Calculated properties

[PBEsol] TiCu3Al2 (P63/mmc), neutral Ti vacancy, 48-atom cell: DOS near E_F (about ±0.4 eV) = 0.472 states/eV per atom
[HSE06] Mo2CoAl9 (P1, No. 1), neutral antisite cobalt on the aluminum sublattice (Co(Al)) (site 1 of 5), relative to the pure elements, supercell of 36 atoms (remark: doubtful: it includes the strain energy of another functional's geometry): ΔE_f = -2.2 eV
[HSE06] Au2In3, thin (0001)-oriented layer, with a thickness of about 13 Å: calculated band gap = 0.0 eV
[r2SCAN] MnFe3Co (100) surface (Imm2, No. 44), 6.0 Å thick layer: magnetic moment = 2.7 Bohr magnetons per atom
[r2SCAN] ordered In0.875Ga0.125Se0.625S0.375, substitutional germanium impurity at the indium site (Ge(In)) (site 1 of 7) in a sheet, 1 of 14 replaced: substitution energy E_sub = 1.9 eV
[DD-RSH-CAM] RbZn2BO3Br2 (R32, No. 155), substitutional selenium impurity at the bromine site (Se(Br)), 1 of 8 replaced (remark: doubtful: the run may have ended in a false, metastable or unconverged electronic or spin state): calculated widest band gap in the vicinity of the Fermi level = 4.214 eV, calculated HOMO-LUMO energy gap ΔE_HL = 0.000 eV [observed: undoped RbZn2BO3Br2 (R32): optical gap 5.79 eV (UV absorption edge)]
[r2SCAN] V2Pd5 (001) surface (C2/c, No. 15), 7.0 Å thick layer (remark: doubtful: it includes the strain energy of another functional's geometry): γ_surf = 1.9 J/m2
[PBEsol] ε-indium sulphide, substitutional iron impurity at the indium site (Fe(In)), 1 of 16 replaced (remark: doubtful: two programs disagree under PBEsol): total magnetic moment per cell = 5 μ_B, largest on-site spin moment = 3.571 μ_B
[PBEsol] UNi2 (P63/mmc), (10-10) surface, 4.2 Å film: DOS near E_F (about ±0.2 eV) = 1.898 states/eV per atom, near-E_F spin polarization = 47.28 %, largest on-site spin moment = 1.863 μ_B
[HSE06] Lu3InO6 (R-3, No. 148): calculated band gap = 4.9 eV
[mBEEF] Hf2Zr3C2N3 (R3m, No. 160), substitutional phosphorus impurity at the carbon site (P(C)) (next to 3 Hf and 3 Zr), 1 of 8 replaced: DOS near E_F (about ±0.4 eV) = 0.243 states/eV per atom
[HSE06] Sr2Y2Au2SeS5 (Pm): atomic volume = 24 Å³ per atom